CHGNet 0.3.0+D3(BJ) (machine-learned potential) predicts that ZrI4 (P-43m) (+1% biaxial strain in the (001) plane) has a mean atomic volume of 45 Å3/atom.

DFT-PBEsol predicts that Ga2AlPAs2 (P3m1) (-1.5% biaxial strain in the (11-20) plane) has a lowest zone-centre optic mode frequency (negative when imaginary) of 52.96 1/cm.

DFT-r2SCAN gives Bi₂PrO₄Cl (P4/mmm, #123) (remark: doubtful: the cells may be in different spin or electronic states, so their differences needn't come from the stated change) a D(E) averaged from about 0.2 eV below to about 0.2 eV above EF of 0.197 states/eV per atom, a degree of spin polarisation around EF of 86.71 % and a largest local magnetic moment (spin contribution) of 1.765 μ_B.

DFT-PBEsol predicts that BiNbLi₂O₆ (R3̄, #148) (uniaxial [0001] strain of +1.5%, laterally clamped) has an average nearest-neighbor distance ⟨dNN⟩ of 1.988 Å, a minimum distance from Bi to its nearest neighbors of 2.120 Å and a distance from Bi to its farthest first-shell neighbor of 2.120 Å.

PET-MAD-S 1.6 (machine-learned potential) gives NbZrBa₂O₆ (P4/mmm, #123) (-1.5% uniaxial strain parallel to [001]) a total energy per atom referenced to zero strain of 2.966 meV per atom and a tension-positive uniaxial stress of -4.550 GPa.

PET-OMAD-S (machine-learned potential) predicts that silver niobate (Cmcm, #63) (-0.5% uniaxial strain parallel to [001]) has a mean atomic volume of 12 Å3/atom. Measurements on unstrained AgNbO3 (Pbcm) find a volume of 12.15 Å³/atom (292 K, diffraction).

rSCAN predicts that face-centered cubic gold has a D(E) averaged from about 0.2 eV below to about 0.2 eV above EF of 0.269 states/eV per atom, an average electron speed at the Fermi level of 14.28 10⁵ m/s, a G_VRH of 21.29 GPa, a VRH-averaged elastic modulus E of 61.09 GPa, a second-order elastic constant C11 of 172.8 GPa and a second-order elastic constant C12 of 147.9 GPa. Experimentally, it has a shear modulus of 28 GPa (fcc, 293 K), a Young's modulus of 82.7 GPa (fcc), a C11 of 192.3 GPa (fcc, 300 K) and a C12 of 162.98 GPa (single crystal, 296.5 K).

SevenNet-l3i5 (machine-learned potential) gives hexacelsian (barium aluminosilicate) (P3̄, #147) a mean atomic volume of 15 Å3/atom. In the lab, BaAl2Si2O8 (P21/c) shows a volume of 14.35 Å³/atom (diffraction).

DFT-PBE predicts that LaAsTe (Pnma, #62) (remark: doubtful: the gap is so narrow that the bands may be crossed or inverted) has a calculated band gap of 0.1 eV.

GW (G₀W₀@PBEsol) gives InB₃N₄ (P6̄m2, #187) a calculated minimum direct band gap of 1.253 eV.

DFT (LDA) predicts that Mo₃W₂Al (Pm, #6) (-1% equibiaxial strain in (100)) has a D(E) averaged from about 0.2 eV below to about 0.2 eV above EF of 0.547 states/eV per atom.

DFT-PBEsol gives a freestanding sheet of platinum ditelluride (uniaxial strain of +2.25% parallel to the shortest primitive vector, no Poisson relaxation) an ionisation energy of 4.8 eV.

DFT-r2SCAN predicts that Ba2TiNbO6 (P4/mmm) has a mean atomic volume of 13 Å3/atom.

Stillinger-Weber (force field) predicts that Cd3HgSe3Te (P3m1) has a lowest zone-centre optic mode frequency (negative when imaginary) of 36.62 1/cm.

rVV10 predicts that ordered GeS₀.₅Se₀.₅ (P1, #1) has an average electron effective mass of 0.31 m_e.

TPSS predicts that MnFePt2Ni4 (Pmm2) has a net spin moment of 1.3 μ_B/atom.